At the r2SCAN level, Ru2Ge3 (space group I4/mmm) shows a volume of 15 Å³ per atom. As measured, Ru2Ge3 (Pbcn) has a volume of 14.68 Å³/atom (diffraction).
According to HSE06, the (100) Cs$_{2}$RuO$_{2}$Cl$_{4}$ surface (space group No. 139) (3.6 Å slab) has an ionization potential of 7.5 eV.
According to MACE-MPA-0 (machine-learned potential), RuCuAl$_{3}$ (space group No. 107) has an elastic constant C44 of 89.26 GPa, a Poisson's ratio (Hill average) of 0.292, a longitudinal speed of sound in a polycrystal of 6.506 km/s, a transverse speed of sound in a polycrystal of 3.527 km/s and an elastic Debye temperature of 491.0 K.
At the PBEsol level, Rb$_{2}$SrZn$_{2}$Se$_{2}$S$_{2}$ (space group No. 8) shows a calculated band gap of 1.7 eV.